Simulation summary

As measured, Nb2O5 (B, C2/c) at ambient pressure has a refractive index of 2.64 (at 632.8 nm). Calculations on Nb2O5 in P-1 (at 16 GPa) with G0W0+BSE yield a refractive index at λ = 589 nm from the Bethe–Salpeter equation of 2.584.

With HSE06+BSE, we obtain for Mg6GeO8 in Fm-3m (+0.8% biaxial strain in the (001) plane) a refractive index at λ = 589 nm from the Bethe–Salpeter equation of 1.823.

Calculations on orthorhombic AgCNS in Pnnm (+3% biaxial strain in the (001) plane) with HSE06+BSE yield a refractive index at λ = 589 nm from the Bethe–Salpeter equation of 2.136.

When PbSb2O6 (P-31m) is measured, the refractive index is 2.092 (at 589 nm, in the basal plane, immersion in Cargille liquids). Calculations on rosiaite-type PbSb2O6 with HSE06+BSE yield a refractive index at λ = 589 nm from the Bethe–Salpeter equation of 2.151.

Experiment gives TiMgO3 (geikielite (hexagonal), R-3) a refractive index of 2.19 (mean index). With HSE06+BSE, we obtain for orthorhombic perovskite TiMgO3 in Pnma a refractive index at λ = 589 nm from the Bethe–Salpeter equation of 2.482.

In experiments on NbKO3 (Amm2) at ambient pressure, the refractive index is 2.2 (single crystal, at 633 nm). With HSE06+BSE, we obtain for cubic perovskite NbKO3 (under 16 GPa pressure) a refractive index at λ = 589 nm from the Bethe–Salpeter equation of 2.529.

Calculations on PbH4 in C2/c (under 2 GPa pressure) with G0W0+BSE yield a refractive index at λ = 589 nm from the Bethe–Salpeter equation of 2.048.

With HSE06+BSE, we obtain for ilmenite-type SnCaO3 (strained +0.75% in shear between [0001] and [1-100]) a refractive index at λ = 589 nm from the Bethe–Salpeter equation of 2.011.

As measured, unstrained MgGa2O4 (spinel, Fd-3m) has a refractive index of 2 (single crystal, at 300 nm, ellipsometry). With HSE06+BSE, we obtain for MgGa2O4 in Pnma (+3.38% shear strain between [100] and [010]) a refractive index at λ = 589 nm from the Bethe–Salpeter equation of 2.020.

With HSE06+BSE, we obtain for NaAlSe2 in I-42d (+0.8% uniaxial strain along [110]) a refractive index at λ = 589 nm from the Bethe–Salpeter equation of 2.447.

Calculations on Ta2PbO6 in P4/mmm with HSE06+BSE yield a refractive index at λ = 589 nm from the Bethe–Salpeter equation of 2.508.

Calculations on CdSiN2 in I-42d with HSE06+BSE yield a refractive index at λ = 589 nm from the Bethe–Salpeter equation of 2.383.

With HSE06+BSE, we obtain for Mg2SnSiN4 in I-42m (at 1.5 GPa) a refractive index at λ = 589 nm from the Bethe–Salpeter equation of 2.308.

With HSE06+BSE, we obtain for ordered Ba0.5Sr0.5O in P-3m1 a refractive index at λ = 589 nm from the Bethe–Salpeter equation of 2.168.

In experiments on Ga2O3 (R-3c), the refractive index is 2.01 (film, 269 nm, at 633 nm, spectroscopic ellipsometry). With HSE06+BSE, we obtain for α-Ga2O3 a refractive index at λ = 589 nm from the Bethe–Salpeter equation of 2.088.

With HSE06+BSE, we obtain for ordered Al0.625Ga0.375N in C222 (+0.75% axial strain in the [100] direction) a refractive index at λ = 589 nm from the Bethe–Salpeter equation of 2.387.